Crystal, Space group, System, Method, Result, lab value
zinc-blende TiC, F-43m, -, HSE06, volume per atom 13.0 Å3/atom, TiC (Fm-3m): volume = 10.13 Å³/atom (diffraction)
Al1 In1 Se3, R3m, -, r2SCAN+rVV10, ΔEf -0.82 eV per atom, -
DyRhZn2, Fm-3m, -, PBEsol, ΔEf -0.40 eV per atom, -
NbRhGe, F-43m, -, r2SCAN+rVV10, ΔEf -0.65 eV per atom, -
N3 Y1 Zr2, P4/mmm, spin-orbit: if heavy, r2SCAN, "r2SCAN logarithmically averaged phonon energy ħω_log, with the spin-orbit coupling correction if any 26.8 meV; London magnetic penetration depth of the defect-free crystal 43 nm; r2SCAN superconducting coherence length in the clean limit, including any spin-orbit correction 56 nm; electron–phonon coupling constant times mean square phonon energy (r2SCAN, including any spin–orbit correction) 1030 meV²", -
Ba2CaWO6, I4/m, -, r2SCAN+U, density ρ 6.65 g/cm³; decomposition energy (negative if stable) -71 meV/atom, -
Cu2CdGeSe2S2, C2, -, perturbation theory (r2SCAN), clamped-ion permittivity ε∞ used for AMSET transport calculations 9.7, -
Ga1 Ge1 P1, P3m1, -, r2SCAN, volume per atom 21.1 Å3/atom, -